First-principles data

Within PBE, Ga₂Zn in P4/mmm is found to have a mean atomic volume of 18 Å³ per atom.

PbTi(BO3)2 in R-3 was studied in HSE06, where its calculated band-gap energy equals 4.1 eV.

O₅PTa in Cc was studied in r2SCAN, where its electronic contribution to the dielectric constant equals 3.68, its minimum optical phonon frequency at q = 0 equals 50 1/cm, its highest Γ-point phonon frequency including LO–TO splitting equals 1241 1/cm and its average polar-mode frequency ⟨ω⟩ equals 59 1/cm.

AgRhS₂ in P2₁/m was studied in r2SCAN, where its static dielectric constant ε0 equals 12.

Ti2Pd3Pt3 in R-3m was studied in r2SCAN, where its magnetization M equals 0.0 μ_B/atom.

HLiO in P4/nmm was studied in r2SCAN, where its mean atomic volume equals 9 Å³ per atom. When it is measured, the volume is 9.08 Å³/atom (diffraction).

Within r²SCAN+rVV10, AsBiO₆Sb₂ in P2₁ is found to have a modulus of rigidity of 27.1 GPa and an E of 64.1 GPa.

Within r2SCAN, AgF₆Rb in R-3 is found to have a density of 4.07 g/cm³ and an energy above the convex hull of competing phases of -30 meV per atom.

InS₂Y in R-3m was studied in r2SCAN, where its electron DOS mass equals 2.24 m0, its smallest principal value of the conduction-band effective mass tensor equals 0.73 m0, its electron effective mass in the heaviest direction equals 1.16 m0, its energy of the next band above the CBM at the same k-point, relative to the CBM equals 0.23 eV, its hole DOS mass equals 0.38 m0 and its hole effective mass in the lightest direction equals 0.18 m0.

Within r²SCAN, static, by perturbation theory, Mg2ScNbO6 in R3 is found to have a static powder d_eff of 1.12 pm/V and a largest static nonlinear optical coefficient d for parallel polarisations of 1.48 pm/V.

Within PBE, In₂LiTi₂ in I4/mmm is found to have a magnetization M of 0.0 μ_B/atom.

BiS₃Sc in Pnma (pH: 7) was studied in a Pourbaix diagram (r²SCAN, with tabulated energies of ions and oxides), where its Gibbs free energy relative to the stable Pourbaix phases at 1.23 V and pH 7 equals 5.06 eV atom⁻¹, its fraction of non-O, non-H atoms dissolved or released as gas at pH 7 and 1.23 V equals 60 % and its volume of oxygen-bearing solid decomposition products relative to the original volume at 1.23 V and pH 7 equals 0.6.

Within r2SCAN, FePSe in P2₁2₁2 is found to have a magnetization M of 0.0 μ_B/atom.

CaCuO2 in Cmcm was studied in rev-vdW-DF2, where its magnetization M equals 0.0 μ_B/atom.

Within r²SCAN+rVV10, AcTe₂Tl in R-3m is found to have a density of 7.18 g/cm³, an energy above the convex hull of competing phases of 23 meV per atom and a cohesive energy of 4.13 eV atom⁻¹.

Al₂HgS₄ in I-4 was studied in an optimally tuned hybrid (PBE-based), where its short-range HFX fraction αSR (tuned) equals 33.1 % and its spatial spread of the Wannier orbital on which the hybrid functional is tuned equals 1.90 Å².

LuSi2 in Cmcm was studied in r2SCAN, where its spectral width of the hyperbolic region equals 0.00 eV, its C* equals 5, its L* value equals 75, its a* (+ red, − green) equals 4, its CIELAB b* equals 3 and its plasma energy (minimum over polarisation directions) equals 3.62 eV.

Within r2SCAN, BaIn₂Mg₃ in P6/mmm is found to have a spectral width of the hyperbolic region of 0.00 eV, a C* of 4, a L* value of 83, an a* (+ red, − green) of 4, a CIELAB b* of -1 and a plasma energy (minimum over polarisation directions) of 4.28 eV.

HfZrS in P-6m2 was studied in PBEsol, where its bulk resistivity at room temperature equals 44 μΩ cm.

AsBaCa in I4/mmm was studied in PBEsol, where its density equals 4.49 g/cm³ and its total density of states (TDOS) at EF equals 0.25 per eV per atom.

Within r²SCAN+rVV10, AuClI₂ in P4₁2₁2 (without spin polarization) is found to have a formation energy per atom of -0.2 eV atom⁻¹.

Within r2SCAN, KSe₂Tl in I-42d is found to have a mean atomic volume of 34 Å³ per atom.

AsBiCa₂Zn in Cmc2₁ was studied in r2SCAN, where its calculated band-gap energy equals 0.5 eV.

Within r2SCAN, LaCuSi in P63/mmc is found to have a formation energy per atom of -0.7 eV atom⁻¹.

C₃Hf₂Sc in I4/mmm was studied in r2SCAN, where its magnetization M equals 0.0 μ_B/atom.

Within r2SCAN, C₄ErNb₃ in R-3m is found to have a formation energy per atom of -0.6 eV atom⁻¹.

AsO₄P in Cm was studied in r2SCAN, where its magnetization M equals 0.0 μ_B/atom.

cubic antiperovskite Ba₃BiN was studied in PBEsol, where its mean atomic volume equals 33 Å³ per atom.

BiKSTe in R3m (wavelength: 2090) was studied in crystal optics for second-harmonic generation (r²SCAN's bands, shifted to HSE06's gap), where its Δn at 2090 nm equals 0.977 and its shortest phase-matched second-harmonic wavelength equals 634 nm.

B₂SSe₃W in P3m1 was studied in PBEsol, with HSE06's band energies, where its hole momentum relaxation time equals 110 fs, its full-matrix-element hole mobility along the axis where it is largest equals 310 cm² V⁻¹ s⁻¹, its hole density-of-states effective mass (HSE06 bands) equals 0.67 m0, its μp ∥ c (uniaxial crystal) equals 280 cm² V⁻¹ s⁻¹, its magnitude of the Seebeck coefficient at a hole concentration of 10¹⁸ cm⁻³ in that model equals 400 uV/K and its μ(m*_DOS/m0)^(3/2) for holes equals 160 cm² V⁻¹ s⁻¹.

Within phonons alone in PBEsol, at 300 K, C₂Ti₃ in Immm is found to have an electron MFP at 300 K of 6.9 nm.

AlC₂NSc₂W₂ in R-3m was studied in r2SCAN, where its spin polarization P of the electric current (P < 0 for minority spin) equals 0.0 %, its minimum plasma energy ħω_p over all directions equals 0.65 eV, its maximum directional plasma frequency ωp,max equals 1.49 eV, its ρλ product equals 55.9 10⁻¹⁶ Ω m², its best-axis ρλ product equals 42.7 10⁻¹⁶ Ω m² and its resistivity × electron MFP, worst axis equals 147.3 10⁻¹⁶ Ω m².